Simulation summary

* orthorhombic AgCNO (Cmcm, no. 63), point defect Na_Ag, Na doping level: 12.5%: DD-r2SCANH theoretical widest gap in the density of states around EF 4.554 eV, theoretical E_gap (HOMO-LUMO) 4.554 eV; vs lab value: undoped AgCNO (Cmcm): optical gap 4.0 eV (optical)
* Be2Y2SiO7 (P-421m), neutral Y interstitial, 48-atom cell: HSE06 theoretical widest gap in the density of states around EF 4.513 eV, theoretical E_gap (HOMO-LUMO) 0.890 eV, total magnetic moment per cell 1 μB, highest spin magnetic moment among all atomic sites 0.250 μB
* GeSi7 (P2/c), As substituting for Ge, 1 in 4: HSE06 theoretical widest gap in the density of states around EF 1.035 eV, theoretical E_gap (HOMO-LUMO) 0.000 eV
* orthorhombic S2SeY2 (Immm, no. 71), point defect P_S, 1 in every 14 substituted: HSE06 theoretical widest gap in the density of states around EF 1.254 eV, theoretical E_gap (HOMO-LUMO) 1.070 eV, total magnetic moment per cell 1 μB, highest spin magnetic moment among all atomic sites 0.548 μB
* trigonal CsYSnCl6 (cesium yttrium tin chloride) (P312, no. 149): r2SCAN theoretical widest gap in the density of states around EF 4.276 eV, theoretical E_gap (HOMO-LUMO) 4.276 eV
* rhombohedral In4Ga2AlP7 (indium gallium aluminum phosphide) (R3m, no. 160): HSE06 theoretical widest gap in the density of states around EF 1.576 eV, theoretical E_gap (HOMO-LUMO) 1.576 eV
* tetragonal ordered Cd0.75Hg0.25S (P-4m2, no. 115), point defect P_S (next to 4 Cd), 1 in every 16 substituted: HSE06 theoretical widest gap in the density of states around EF 1.216 eV, theoretical E_gap (HOMO-LUMO) 0.000 eV
* orthorhombic ordered Mg0.25Zn0.75O (Cmcm, no. 63): PBEsol0 theoretical widest gap in the density of states around EF 3.812 eV, theoretical E_gap (HOMO-LUMO) 3.812 eV; vs lab value: Mg0.25Zn0.75O (alloy, P63mc): band gap 3.83 eV (film, optical absorption)
* anticotunnite dilithium oxide, point defect Ag_Li (3-fold site), 1 in every 32 substituted: LDA theoretical widest gap in the density of states around EF 3.815 eV, theoretical E_gap (HOMO-LUMO) 3.815 eV; vs lab value: undoped Li2O (Fm-3m): band gap 8.0 eV
* orthorhombic RuGa2 intermetallic (Fddd, no. 70), point defect In_Ga, 1 in every 32 substituted: HSE06 theoretical widest gap in the density of states around EF 0.548 eV, theoretical E_gap (HOMO-LUMO) 0.548 eV; vs lab value: undoped RuGa2 (Fddd): optical gap 0.85 eV (300 K, direct)
* monoclinic MgZnSnO4 (magnesium zinc tin oxide) (Cm, no. 8), neutral point defect Vac_Sn (6-fold site), periodic cell with 28 atoms: WC theoretical widest gap in the density of states around EF 0.629 eV, theoretical E_gap (HOMO-LUMO) 0.000 eV
* monoclinic Cu2H3KO10Se2 (C2/m, no. 12): r2SCAN theoretical widest gap in the density of states around EF 1.342 eV, theoretical E_gap (HOMO-LUMO) 1.088 eV
* orthorhombic ScNiAlO4 (scandium nickel aluminum oxide) (Imma, no. 74), neutral point defect Vac_Sc, periodic cell with 28 atoms: HSE06 (remark: not the ground state) theoretical widest gap in the density of states around EF 1.670 eV, theoretical E_gap (HOMO-LUMO) 0.000 eV, total magnetic moment per cell 5 μB, highest spin magnetic moment among all atomic sites 1.332 μB
* orthorhombic strontium scandate (Cmcm, no. 63), neutral point defect Vac_Sc, periodic cell with 42 atoms: DD-r2SCANH theoretical widest gap in the density of states around EF 1.915 eV, theoretical E_gap (HOMO-LUMO) 0.574 eV, total magnetic moment per cell 3 μB, highest spin magnetic moment among all atomic sites 0.863 μB
* Ga5AlAs5Sb (Pm), neutral Al-on-Ga antisite (site 1 of 5), 24-atom cell: r2SCAN+D3(BJ)-ATM theoretical widest gap in the density of states around EF 0.742 eV, theoretical E_gap (HOMO-LUMO) 0.742 eV
* CdHgSeTe (P1), P substituting for Te (site 2 of 3), 1 in 9: HSE06 theoretical widest gap in the density of states around EF 0.458 eV, theoretical E_gap (HOMO-LUMO) 0.000 eV
* tetragonal silver metaborate (I-42d, no. 122), point defect S_O, 1 in every 16 substituted: DSH theoretical widest gap in the density of states around EF 3.192 eV, theoretical E_gap (HOMO-LUMO) 3.192 eV
* orthorhombic ordered PbSe0.4Te0.6 (Immm, no. 71), point defect Bi_Se, 1 in every 6 substituted: HSE06 theoretical widest gap in the density of states around EF 0.695 eV, theoretical E_gap (HOMO-LUMO) 0.000 eV
* monoclinic zinc molybdenum oxide (C2/m, no. 12), point defect N_O (site 3 of 5), 1 in every 16 substituted: r2SCAN theoretical widest gap in the density of states around EF 1.538 eV, theoretical E_gap (HOMO-LUMO) 1.538 eV; vs lab value: undoped ZnMoO4 (wolframite, P2/c): band gap 3.22 eV
* monoclinic ordered Mg1.5Zn0.5SnO3 (Pm, no. 6): r2SCAN+D3(BJ) theoretical widest gap in the density of states around EF 2.389 eV, theoretical E_gap (HOMO-LUMO) 2.389 eV
* TiGe3O8 (P2/m): r2SCAN+D3(BJ) theoretical widest gap in the density of states around EF 1.885 eV, theoretical E_gap (HOMO-LUMO) 1.885 eV
* Ge4Si (C2/m), Ga substituting for Si, 16.7% Ga: LDA theoretical widest gap in the density of states around EF 0.364 eV, theoretical E_gap (HOMO-LUMO) 0.000 eV; vs lab value: undoped Ge0.8Si0.2 (alloy, Fd-3m): band gap 0.86 eV (single crystal)
* pyrite-type platinum dinitride, point defect Cr_Pt, 1 in every 8 substituted: LDA (remark: doubtful: the moment doesn't fit the electron count, so bands are partly filled on this k-mesh) theoretical widest gap in the density of states around EF 0.628 eV, theoretical E_gap (HOMO-LUMO) 0.000 eV
* sillimanite (Al2O5Si), point defect Ge_Al (6-fold site), 1 in every 8 substituted: r2SCAN theoretical widest gap in the density of states around EF 3.351 eV, theoretical E_gap (HOMO-LUMO) 0.000 eV; vs lab value: undoped Al2O5Si (Pnma): band gap 9.1 eV (single crystal, XPS valence edge plus core-level electron energy loss onset)